At the r²SCAN, contact part level, Cs2FeO4 [Pnma] shows a Fermi contact field at the iron nucleus of 6.9 T.

According to r²SCAN, PaUTi [P-3m1] has an electrical resistivity of a square nanowire 8 nm wide at 300 K (r2SCAN) of 48.9 μΩ-cm.

At the r²SCAN level, rhombohedral Ni3S2 (ISPIN = 1) shows a formation energy from the elements of -0.4 eV atom⁻¹. In the lab, Ni3S2 (R32) shows a formation enthalpy of -200 kJ/mol (298 K, thermochemical tables).

According to r²SCAN+U, AgPdCrO4 [P4122] has a net magnetization of 0.0 μB/atom.

According to HSE06, HgZnAsI [Pna21] has a calculated energy band gap of 2.7 eV.

According to r²SCAN, cooperite (PtS) has a formation energy from the elements of -0.5 eV atom⁻¹. In experiments on it, the formation enthalpy is -81.6 kJ/mol (cooperite).

According to HSE06, La2ZnO4 [Pnma] has a cell volume per atom of 17 Å^3/atom.

According to r²SCAN, the (111) surface of Sr2Pb [Pnma] has a γ_surf of 0.6 J m-2.

According to r²SCAN, OsGe2 [C2/m] has a net magnetization of 0.0 μB/atom.

According to r²SCAN+U, Cs3NiO2(O2) [P21/c] has a formation energy from the elements of -1.2 eV atom⁻¹.

According to r²SCAN+rVV10, the (131) face of In2TiS5 [C2/m] has a γ_surf of 0.4 J m-2.

At the r²SCAN level, Mn2Co4GeSi [R-3m] shows a cell volume per atom of 11 Å^3/atom.

According to r²SCAN+rVV10, Ba2ZnSe3 [Pnma] has a cell volume per atom of 29 Å^3/atom.

At the r²SCAN+U level, Cs3MoO4 [Pnma] shows a formation energy from the elements of -2.0 eV atom⁻¹.

According to r²SCAN with the gap of HSE06, with independent particles, MgZnTe2 [I-42d] has a largest principal refractive index at 633 nm of 2.66.

At the HSE06 level, LiCuAs2 [Pna21] shows a net magnetization of 0.0 μB/atom.

According to r²SCAN, TiSnF6 [R-3] has a formation energy from the elements of -3.2 eV atom⁻¹.

At the a learned potential, harmonic, on a structure that the potential relaxed and DFT didn't level, B4CN2 [I41/amd] shows a lowest Γ-point optical phonon frequency from a machine-learned potential (negative if imaginary) of 219 cm⁻¹, a MLIP highest zone-center phonon frequency without the non-analytical correction of 1145 cm⁻¹, a phonon ω_min over cell-doubling q (ML potential, < 0 if imaginary) of 115 cm⁻¹, a largest imaginary phonon frequency from a machine-learning potential (given as negative, 0 if none) of -167 cm⁻¹ and a MLIP maximum phonon frequency of 1145 cm⁻¹.

At the r²SCAN level, Cs3KHf2O6 [P21/m] shows a formation energy from the elements of -2.7 eV atom⁻¹.

According to anisotropic Eliashberg theory in r²SCAN, Ti4N3 [Cmmm] has an anisotropic Migdal–Eliashberg critical temperature T_c calculated with r²SCAN of 2.1 K.

At the r²SCAN level, Ba2BiGaO6 [Fm-3m] shows a compression modulus of 137 GPa.

At the r²SCANh level, K4TaNb3O8F8 [P2/c] shows a calculated band gap including spin-orbit coupling of 3.80 eV, a ρ of 4.02 g/cm3 and an energy relative to competing phases of 24 meV/atom.

According to derived from AMSET without the carriers' screening of phonons (r²SCAN's bands fitted to HSE06's, with spin-orbit coupling), and from the phonons' Boltzmann equation (r²SCAN+U), Cu3AuO2 [R-3m] (temperature: 300) has a peak p-type ZT at 600 K with the lattice thermal conductivity scaled from 300 K of 0.34.

At the r²SCAN level, Sc4N3 [C2/c] (spin-orbit: if heavy) shows a r2SCAN square-wire resistivity ρ (w = 8 nm, T = 300 K, any SOC correction included) of 44.3 μΩ-cm.